DFT results

GGA-PBEsol gives ZnTe (Pnma) (at 2 GPa) an average volume per atom of 26.3 A^3/atom. When ZnTe (F-43m) at ambient pressure is measured, the volume is 28.22 Å³/atom (diffraction).

TM predicts that SbNiF6 (R-3, No. 148) has an average volume per atom of 12.9 A^3/atom.

MACE-MPA-0 (machine-learned potential) predicts that AgCuIn2Se4 (I-42m, No. 121) has an average volume per atom of 27.2 A^3/atom.

PET-MAD-S 1.6 (machine-learned potential) predicts that ordered MgSe0.25S0.25Te0.5 (Ama2, No. 40) has an average volume per atom of 28.8 A^3/atom.

r²SCAN gives ZrPdGe (P-6m2, No. 187) an average volume per atom of 17.2 A^3/atom.

GGA-PBEsol predicts that Ti5Rh4Al (P4/mmm, No. 123) has an average volume per atom of 14.7 A^3/atom.

DFT-LDA gives Y2CN2O2 (P-3m1, No. 164) an average volume per atom of 13.4 A^3/atom.

r²SCAN gives MoRh3Al2 (P4/mmm, No. 123) (-1.5% strain applied along the [001] axis) an average volume per atom of 13.5 A^3/atom.

PET-OMat-S (machine-learned potential) gives Nb2TaMo6 (C2/m) (-1.5% uniaxial strain along [100]) an average volume per atom of 16.5 A^3/atom.

r²SCAN predicts that Ca2N2S (C2/c) (at 8 GPa) has an average volume per atom of 15.6 A^3/atom.

PET-OMat-S+D3(BJ) (machine-learned potential) gives C4H3N3 (Pc) (at 6 GPa) an average volume per atom of 8.4 A^3/atom. Experiment gives C4H3N3 (Pc) at ambient pressure a volume of 10.74 Å³/atom (158 K, diffraction).

CHGNet 0.3.0 (machine-learned potential) predicts that La2FeScSe6 (Fm-3m, No. 225) (P = 1 GPa) has an average volume per atom of 22.7 A^3/atom.